## C5FeO5 (C2/c), -2.4% biaxial strain in the (100) plane
rVV10 results
remark: doubtful
hole effective mass (harmonic mean over directions): 5.916 m_0

## Mg6RuS6O2 (I4/mmm)
DFT (r2SCAN) results
hole effective mass (harmonic mean over directions): 2.448 m_0

## O (Cmme)
r²SCAN+D3(BJ)+SOC results
remark: doubtful
hole effective mass (harmonic mean over directions): 1.780 m_0

## KFeSe2 (C2/c), +1.5% biaxial strain in the (001) plane
DFT (PBEsol) results
hole effective mass (harmonic mean over directions): 0.972 m_0
largest single-site spin moment (m_max): 2.707 Bohr magnetons
energy relative to the unstrained structure: 1.183 meV per atom
⟨σ∥⟩ (tension positive): 0.542 GPa
lab value: unstrained KFeSe2 (C2/c): ordered moment = 3 μB (powder, for Fe, neutron diffraction)

## P2S2Se (R-3m)
r²SCAN+D3(BJ) results
hole effective mass (harmonic mean over directions): 0.409 m_0
isotropic shear modulus μ (Hill approximation): 24.87 GPa
polycrystalline Young's modulus (Hill): 63.17 GPa
C11: 127.1 GPa
C12: 61.27 GPa

## Cd2ZnWO6 (P21/c), +3% shear strain between [001] and [010]
DFT (r2SCAN) results
remark: doubtful
hole effective mass (harmonic mean over directions): 0.739 m_0

## Sr2HfTiO6 (I4/m), +3% shear strain between [001] and [110]
DFT (PBEsol) results
remark: doubtful
hole effective mass (harmonic mean over directions): 1.865 m_0

## Ga2TeSe4 (I4/m), -1% uniaxial strain along [001]
SCAN+rVV10 results
hole effective mass (harmonic mean over directions): 0.870 m_0
energy relative to the unstrained structure: 0.684 meV per atom
σ (uniaxial, tension positive): -0.962 GPa

## C5FeSe5 (C2/c)
EV93 results
hole effective mass (harmonic mean over directions): 1.387 m_0

## Ag6SbPS6 (R3)
DFT (PBEsol) results
hole effective mass (harmonic mean over directions): 0.519 m_0

## chalcopyrite LiInTe2 (I-42d)
rSCAN results
hole effective mass (harmonic mean over directions): 0.411 m_0

## Na4KI5 (R-3m), on the lattice of Na4AgI5
DFT (r2SCAN) results
hole effective mass (harmonic mean over directions): 1.003 m_0

## C22H24Se4 (P-1)
r²SCAN+D3(BJ) results
hole effective mass (harmonic mean over directions): 1.880 m_0

## SnGeSTe (Pm)
DFT (PBEsol) results
hole effective mass (harmonic mean over directions): 0.268 m_0

## Y2SeO6 (I-42m)
DFT (r2SCAN) results
remark: doubtful: two programs disagree under PBEsol
hole effective mass (harmonic mean over directions): 1.891 m_0

## Mn4Si7 (P-4c2), -1.6% uniaxial strain along [001]
DFT (PBEsol) results
hole effective mass (harmonic mean over directions): 1.832 m_0
energy relative to the unstrained structure: 3.433 meV per atom
σ (uniaxial, tension positive): -5.987 GPa

## CsRb3S2 (P-4m2)
vdW-DF-C09 results
hole effective mass (harmonic mean over directions): 2.027 m_0
isotropic shear modulus μ (Hill approximation): 6.46 GPa
polycrystalline Young's modulus (Hill): 17.60 GPa
C11: 29.35 GPa
C12: 19.91 GPa

## La2CdO4 (Cmce)
LDA (VWN) results
remark: doubtful
hole effective mass (harmonic mean over directions): 0.799 m_0

## PbCd2SeTe2 (Cm)
DFT (r2SCAN) results
hole effective mass (harmonic mean over directions): 0.665 m_0

## Li2AlGaSe2Te2 (P1)
DFT (PBEsol) results
remark: doubtful
hole effective mass (harmonic mean over directions): 0.720 m_0

## Bi2Ge3O9 (P6_3/m), -3.6% biaxial strain in the (11-20) plane, other dimensions held
rev-vdW-DF2 results
hole effective mass (harmonic mean over directions): 1.175 m_0
energy relative to the unstrained structure: 19.60 meV per atom
⟨σ∥⟩ (tension positive): -6.018 GPa

## Sc5CuSe6S2 (R3m)
DFT (PBEsol) results
hole effective mass (harmonic mean over directions): 0.947 m_0

## C4H12F4O2Te2Pb2 (P-1), at 4.5 GPa
r²SCAN+rVV10 results
hole effective mass (harmonic mean over directions): 1.667 m_0

## KSrAs (P4/nmm), on the lattice of KSrSb
DFT-LDA results
remark: doubtful
hole effective mass (harmonic mean over directions): 0.961 m_0

## C5H4N2O3Te2 (P-1)
r²SCAN+D3(BJ) results
hole effective mass (harmonic mean over directions): 2.277 m_0

## Pb4MgS3Se2 (I4mm), +1.5% shear strain between [100] and [001]
r²SCAN+rVV10 results
remark: doubtful: the cells may differ in a second way, such as a distortion that only some of them made, so their differences needn't come from the stated change
hole effective mass (harmonic mean over directions): 0.282 m_0

## SO2 (Aea2), at 2 GPa
r²SCAN+D3(BJ) results
hole effective mass (harmonic mean over directions): 1.591 m_0

## C8H7NO2 (P2_1)
rVV10 results
remark: doubtful
hole effective mass (harmonic mean over directions): 2.261 m_0

## BiNbO4 (I41/a), on the lattice of BiVO4
DFT (r2SCAN) results
hole effective mass (harmonic mean over directions): 1.359 m_0

## Li2SrNb2O7 (I4/mmm)
TASK results
hole effective mass (harmonic mean over directions): 1.688 m_0

## CsK3Cl8F4 (I4/mmm)
vdW-DF2 results
remark: doubtful
hole effective mass (harmonic mean over directions): 2.558 m_0

## GaAl4PAs4 (R3m)
DFT (PBEsol) results
hole effective mass (harmonic mean over directions): 0.218 m_0